Calculated properties

Sr<sub>2</sub>FeTaO<sub>6</sub> in P2<sub>1</sub>/c, no. 14 was studied in r2SCAN+U, where its formation energy equals -3.02 eV/atom.
rubidium difluoroiodate in Pca2<sub>1</sub>, no. 29 was studied in HSE06, where its calculated bandgap energy equals 5.56 eV.
In<sub>3</sub>Se<sub>4</sub> in R-3m, no. 166 was studied in G₀W₀@r2SCAN, where its inelastic lifetime τ of 2 eV electrons in the G0W0 approximation equals 4.2 fs, its electron inelastic mean free path λ at 2 eV in the G0W0 approximation equals 1.5 nm, its electron inelastic mean free path λ at 5 eV in the G0W0 approximation equals 1.1 nm, its G0W0 hole lifetime at 2 eV equals 17.1 fs and its G0W0 hole inelastic mean free path at 2 eV equals 6.06 nm.
ScRh3B in Pm-3m was studied in r2SCAN with the coupling to phonons, where its γ (r2SCAN, with SOC correction if any) equals 10.55 mJ/(mol K²).
LaY2Mg2 in I4/mmm was studied in r²SCAN (remark: the magnetic order is undecided), where its total magnetic moment per atom equals 0.13 Bohr magnetons per atom.
Hf<sub>2</sub>ZrN<sub>4</sub> in Cmcm, no. 63 was studied in r2SCAN+rVV10, where its D<sub>calc</sub> equals 10.05 g/cc, its formation energy with respect to competing phases equals -9 meV atom⁻¹ and its cohesive energy equals 7.44 eV/atom.
Within Boltzmann equation in r2SCAN+U, Li<sub>3</sub>Cr<sub>2</sub>VO<sub>6</sub> in C2/m, no. 12 (temperature: 300) is found to have a mean fractional linewidth ⟨Γ/ω⟩ at T = 300 K from the r2SCAN+U phonon Boltzmann equation of 2.39 % and an off-diagonal share of the phonon thermal conductivity at 300 K in an r2SCAN+U BTE calculation of 7.72 %.
Within r²SCAN, AgZn<sub>2</sub>GaSe<sub>4</sub> in I-42m, no. 121 is found to have a lattice contribution to the thermal conductivity along a at 300 K (Boltzmann transport, r2SCAN functional) of 3.20 W/(m K), a component of the lattice thermal conductivity tensor along b at 300 K (DFT-r2SCAN, BTE) of 3.20 W/(m K), a lattice thermal conductivity along [001] at 300 K obtained by solving the BTE with r2SCAN force constants of 3.00 W/(m K), a κ-weighted median phonon MFP (r2SCAN, BTE, 300 K) of 68.2 nm, an average lattice thermal conductivity κ<sub>L</sub> at 300 K without isotope scattering (Boltzmann transport equation, r2SCAN) of 3.17 W/(m K) and a relative weight of four-phonon processes in the scattering of heat-conducting phonons at 300 K (r2SCAN Boltzmann transport) of 21.0 %.
Within linear response in r2SCAN, Ru<sub>2</sub>GeP in P2<sub>1</sub>/c, no. 14 is found to have an electron-phonon coupling constant λ of 0.27.
Within r²SCAN, a Na<sub>2</sub>ZnIn<sub>3</sub>(10-11) slab in R-3m, no. 166 is found to have a surface energy of 0.36 J m⁻².
a Rb<sub>2</sub>HgAsBr<sub>6</sub>(1 1 0) slab in Fm-3m, no. 225 was studied in r2SCAN+rVV10, where its vacuum work function equals 5.01 eV.
The (100) surface of Fe5Ir in Cmmm was studied in r²SCAN, where its vacuum work function equals 4.87 eV.
strontium magnesium fluoride in Cmc2<sub>1</sub>, no. 36 was studied in DD-r2SCANH with spin-orbit coupling, where its DD-r2SCANH minimum direct gap minus fundamental gap equals 0.00 eV.
Within HSE06, (C<sub>5</sub>H<sub>6</sub>N<sub>5</sub>)<sub>2</sub>Cl<sub>2</sub>·H<sub>2</sub>O in P2/c, no. 13 (wavelength: 589) is found to have a HSE06 refractive index at 589 nm of 1.78 and an optical birefringence at a wavelength of 589 nm based on the HSE06 electronic structure of 0.287.
Within r²SCAN, an Y<sub>3</sub>CoO<sub>6</sub>(0 2 1) slab in Cmc2<sub>1</sub>, no. 36 is found to have a surface energy of 1.22 J m⁻².
a Li<sub>2</sub>MgF<sub>4</sub>(1 1 0) slab in P4<sub>1</sub>22, no. 91 was studied in r2SCAN+rVV10, where its valence band maximum below the vacuum level equals 8.31 eV.
Within r²SCAN, the (001) surface of Ag2S3 in Fdd2 is found to have a surface energy of 0.22 J m⁻².
Within r²SCAN, TlTeI3 in P1 is found to have a formation energy of -0.35 eV/atom.
Within Boltzmann equation in r2SCAN, mullite-type Bi<sub>2</sub>Al<sub>4</sub>O<sub>9</sub> is found to have a relative coherence contribution to the lattice thermal conductivity at 300 K (BTE, r2SCAN) of 5.66 %, a max/min LTC anisotropy at 300 K (DFT-r2SCAN + BTE) of 1.23, a lowest directional κ<sub>L</sub> at 300 K (r2SCAN) of 7.72 W/(m K), an average phonon linewidth-to-frequency ratio at 300 K from the Boltzmann transport equation with r2SCAN of 1.19 % and a BTE-calculated mean phonon thermal conductivity κ<sub>ph</sub> at 300 K using the r²SCAN functional of 8.77 W/(m K).
vacancy-ordered double perovskite Cs2WCl6 in Fm-3m was studied in r2SCAN+rVV10, where its D<sub>calc</sub> equals 4.17 g/cc, its formation energy with respect to competing phases equals -56 meV atom⁻¹ and its cohesive energy equals 3.76 eV/atom.
Y<sub>5</sub>MgTe<sub>4</sub> in I4/m, no. 87 was studied in r2SCAN+rVV10, where its formation energy equals -1.20 eV/atom.
When ScS (Fm-3m) is measured, the volume is 17.23 Å³/atom (diffraction). Within r2SCAN+rVV10, B1 scandium monosulfide is found to have an atomic volume of 17.5 Å^3/atom.
Within Boltzmann equation in r2SCAN, with Cd's mass set to 65.4, ordered Cd<sub>0.25</sub>Zn<sub>0.75</sub>S in I-42m, no. 121 (temperature: 300, mass of: Cd, mass: 65.4) is found to have a share of κ<sub>lat</sub> due to interband phonon tunnelling at 300 K (r2SCAN, Boltzmann equation, mass substitution on one element) of 1.04 %, a Γ<sub>4ph</sub>/Γ<sub>total</sub> of heat-carrying phonons at 300 K (r2SCAN, BTE, mass of one element changed) of 20.0 %, a phonon mean free path at 50% cumulative lattice thermal conductivity at 300 K (BTE, r2SCAN, one element's mass changed) of 249.8 nm, a BTE-calculated LTC along the a axis at 300 K using r2SCAN with one element assigned a different mass of 20.93 W/(m K), a r2SCAN lattice thermal conductivity κ<sub>lat</sub> in the b direction at 300 K from the Boltzmann transport equation with one element's mass altered of 20.93 W/(m K) and a c-axis lattice thermal conductivity at 300 K from the Boltzmann transport equation in r2SCAN with the atomic mass of one element altered of 20.39 W/(m K).
Within r2SCAN+rVV10, MgHgSeS in P3m1 is found to have an atomic volume of 25.8 Å^3/atom.